{"compound": "Pb₂MnO₄", "space_group": "Fmmm, #69", "method": "CHGNet 0.3.0 (machine-learned potential)", "volume [A^3/atom]": 14, "lab value": "Pb2MnO4 (P-421c): volume = 14.98 Å³/atom (diffraction)"}
{"compound": "Si3C2Ge", "space_group": "P3m1", "system": "at 2 GPa", "method": "DFT (PBEsol)", "volume [A^3/atom]": 13}
{"compound": "Hf₃NbSe₈", "space_group": "Pm3̄m, #221", "system": "at 4.5 GPa", "method": "DFT (PBEsol)", "volume [A^3/atom]": 21}
{"compound": "CuZn₂GaSe₄", "space_group": "R3m, #160", "system": "+1% biaxial strain in the (0001) plane", "method": "DFT-LDA", "volume [A^3/atom]": 22}
{"compound": "TiWGa6", "space_group": "C2/m", "method": "DFT (PBE)", "volume [A^3/atom]": 16}
{"compound": "ordered In₀.₇₅Ga₀.₂₅As₀.₅Sb₀.₅", "space_group": "Cm, #8", "system": "+1.2% biaxial strain in the (010) plane", "method": "DFT-LDA", "volume [A^3/atom]": 30}
{"compound": "Fe", "space_group": "I4/mmm, #139", "system": "+2.4% biaxial strain in the (001) plane", "method": "DFT (PBE)", "volume [A^3/atom]": 11, "lab value": "unstrained Fe (Im-3m): volume = 11.78 Å³/atom (diffraction)"}
{"compound": "LiHg₃O₂", "space_group": "R3̄m, #166", "method": "DFT (PBEsol)", "volume [A^3/atom]": 19}
{"compound": "BaAl₂HfO₆", "space_group": "P4/mmm, #123", "system": "at 2.5 GPa", "method": "revTPSS", "volume [A^3/atom]": 10}
{"compound": "Pb₃VN₃", "space_group": "Cmcm, #63", "method": "WC", "volume [A^3/atom]": 18}
{"compound": "GaIn₂BN₄", "space_group": "Pm, #6", "method": "PET-OMat-S (machine-learned potential)", "volume [A^3/atom]": 12}
{"compound": "RuRhNi", "space_group": "I4mm", "method": "DFT (PBEsol)", "volume [A^3/atom]": 12}
{"compound": "WTi₃CN₃", "space_group": "P3m1, #156", "system": "+0.5% uniaxial strain along [11-20]", "method": "DFT (PBE)", "volume [A^3/atom]": 10}
{"compound": "RhCo", "space_group": "P6̄m2, #187", "method": "DFT (PBEsol)", "volume [A^3/atom]": 12}
{"compound": "LaPb₂NbO₆", "space_group": "Amm2, #38", "system": "-1.5% biaxial strain in the (001) plane", "method": "MACE-MPA-0+D3(BJ) (machine-learned potential)", "volume [A^3/atom]": 18}
{"compound": "beta-tridymite SiO2", "space_group": "P63/mmc", "system": "-3% biaxial strain in the (11-20) plane", "method": "DFT (PBE)", "volume [A^3/atom]": 17, "lab value": "unstrained SiO2 (P63/mmc): volume = 15.23 Å³/atom (diffraction)"}